CdZn3S4 [Amm2] | DFT-PBEsol | volume: 21.7 Å³ per atom
Al2PAs [R3m] | GFN1-xTB (tight binding) | volume: 21.4 Å³ per atom
Ga₃AlP₃As [Cm] | PET-OMat-S+D3(BJ) (machine-learned potential) | volume: 20.8 Å³ per atom
HfZrTiN3 [P-6m2], -1% biaxial strain in the (0001) plane | PET-OMAD-S (machine-learned potential) | volume: 10.6 Å³ per atom
InGaP₂ [R-3m] | DFT-PBE | volume: 19.2 Å³ per atom
IrCo₃Si₄ [R3], +2% uniaxial strain along [0001] | GFN1-xTB (tight binding) | volume: 12.4 Å³ per atom
Li7VO6 [R3] | PET-OMat-S (machine-learned potential) | volume: 8.8 Å³ per atom
Ag₃In₃SnSb [Pm], +2.4% biaxial strain in the (010) plane | DFT-PBE | volume: 25.2 Å³ per atom
MnTe [P63/mmc] | DFT-PBE (remark: doubtful: it relaxed to a cell whose proportions differ from the given one's by over 8%) | volume: 23.9 Å³ per atom [expt.: MnTe (Fm-3m): volume = 26.73 Å³/atom (diffraction)]
GdPr₃Co₈P₈ [P4/mmm] | PBE+U | volume: 15.2 Å³ per atom
HgZnTe₂ [P-4m2], -2.25% uniaxial strain along [110] | DFT-PBE | volume: 32.6 Å³ per atom
CsCl-type CsBr [Pm-3m], +2.4% biaxial strain in the (110) plane | DFT-PBE | volume: 43.6 Å³ per atom
BaCaHf₂O₆ [I-42m], at 4.5 GPa | DFT-PBEsol | volume: 13.2 Å³ per atom
TaNb₂W₃C₅ [Cm], +2% biaxial strain in the (010) plane | MACE-MPA-0 (machine-learned potential) | volume: 12.1 Å³ per atom
W₂Pt [Fm-3m] | DFT-PBEsol | volume: 18.1 Å³ per atom
Ga₄B₂N₃P₃ [P3m1] | DFT (LDA) | volume: 12.7 Å³ per atom
CaSm [R-3m] | MACE-MPA-0 (machine-learned potential) | volume: 36.6 Å³ per atom
Sn₂PbSi [P-4m2] | LAK | volume: 34.5 Å³ per atom
ZnSnO₂ [Pm] | PBE+D3(BJ) | volume: 16.5 Å³ per atom
LiCrC₂O₆ [R32] | DFT-PBE | volume: 10.1 Å³ per atom
AlInN₂ [R-3m] | DFT (LDA) | volume: 10.2 Å³ per atom
RuCo₂Cu [C2/m], +3.6% uniaxial strain along [010] | DFT-PBEsol (remark: not the ground state) | volume: 11.5 Å³ per atom
NaLiClBr [R3m], -0.75% uniaxial strain along [0001] | PET-MAD-S 1.6 (machine-learned potential) | volume: 21.2 Å³ per atom
MnCl2 [C2/m], +2% uniaxial strain along [100] | vdW-DF-cx | volume: 21.6 Å³ per atom
rock-salt YSe [Fm-3m] | vdW-DF2 | volume: 26.1 Å³ per atom [expt.: volume = 23.19 Å³/atom (diffraction)]
W4GaAlC2 [P-6m2], +0.5% uniaxial strain along [0001] | DFT-PBEsol | volume: 13.1 Å³ per atom
Pt₄Au₃ [R3m], +1% uniaxial strain along [0001] | PET-OMat-S (machine-learned potential) | volume: 16.5 Å³ per atom
Pb3Sn2Se2Te3 [I4mm] | DFT-PBE | volume: 32.7 Å³ per atom
AuAg₃O₂ [R-3m], at 7.5 GPa | SevenNet-0 (machine-learned potential) | volume: 16.3 Å³ per atom
GaAl₃PAs₃ [Cm] | PET-MAD-S 1.6 (machine-learned potential) | volume: 22.3 Å³ per atom
B₅N₃As₂ [Imm2] | DFT-PBEsol | volume: 8.6 Å³ per atom
SrLaCuO₄ [I4mm], +1.5% biaxial strain in the (001) plane | DFT-r2SCAN | volume: 13.3 Å³ per atom